Computed values

| formula | symmetry | functional | remark | highest-frequency Γ mode without LO–TO splitting [1/cm] | observed |
|---|---|---|---|---|---|
| Bi2Sb2STe5 | Cm | SevenNet-l3i5+D3(BJ) (machine-learned potential) | without LO-TO splitting | 165 | - |
| copper indium sulfide (CuInS2) | Pna2_1 | DFT (PBEsol) | without LO-TO splitting | 327 | CuInS2 (I-42d): highest zone-centre phonon 328 cm⁻¹ (infrared spectroscopy) |